{"compound": "C10H7F2NO3S", "space_group": "P-1, no. 2", "method": "r2SCAN+D3(BJ)", "V/N [A^3/atom]": 10.9}
{"compound": "HgPbSe2", "space_group": "P4/mmm, no. 123", "method": "MACE-MPA-0 (machine-learned potential)", "V/N [A^3/atom]": 27.9}
{"compound": "Pd4NbTa", "space_group": "Cmmm, no. 65", "system": "-2% equibiaxial strain in (001)", "method": "HSE06 hybrid DFT", "V/N [A^3/atom]": 15.3}
{"compound": "CuHfZr", "space_group": "P4/mmm, no. 123", "method": "PET-OMat-S (machine-learned potential)", "V/N [A^3/atom]": 19.1}
{"compound": "Lu3PBi2", "space_group": "P-3m1, no. 164", "method": "r2SCAN meta-GGA", "V/N [A^3/atom]": 26.6}
{"compound": "C10H12Br2CuN4O2", "space_group": "P-1, no. 2", "system": "1 GPa", "method": "HSE06+D3(BJ)", "V/N [A^3/atom]": 10.0, "lab value": "C10H12Br2CuN4O2 (P-1) at ambient pressure: volume 10.84 Å³/atom (123 K, diffraction)"}
{"compound": "Ruddlesden-Popper Ba2ZrO4", "space_group": "I4/mmm", "system": "+3% uniaxial strain along [001]", "method": "DFT (PBEsol)", "V/N [A^3/atom]": 16.8, "lab value": "unstrained Ba2ZrO4 (I4/mmm): volume 17.16 Å³/atom (diffraction)"}
{"compound": "KScIn2Br6", "space_group": "R3", "system": "R3 order with 70% unlike pairs", "method": "r2SCAN meta-GGA", "V/N [A^3/atom]": 35.8}
{"compound": "tetracobalt nitride", "space_group": "Pm-3m, no. 221", "system": "+0.75% equibiaxial strain in (001)", "method": "SevenNet-l3i5 (machine-learned potential)", "V/N [A^3/atom]": 10.4}
{"compound": "RuMg2H6", "space_group": "Fm-3m, no. 225", "system": "3 GPa", "method": "WC", "V/N [A^3/atom]": 7.6}
{"compound": "Fe3Mn13", "space_group": "Amm2, no. 38", "system": "+2.4% equibiaxial strain in (100)", "method": "r2SCAN meta-GGA", "remark": "doubtful: it relaxed to a cell whose proportions differ from the given one's by over 8%", "V/N [A^3/atom]": 14.6}
{"compound": "AlInPSb", "space_group": "P3m1, no. 156", "method": "SevenNet-l3i5 (machine-learned potential)", "V/N [A^3/atom]": 28.5}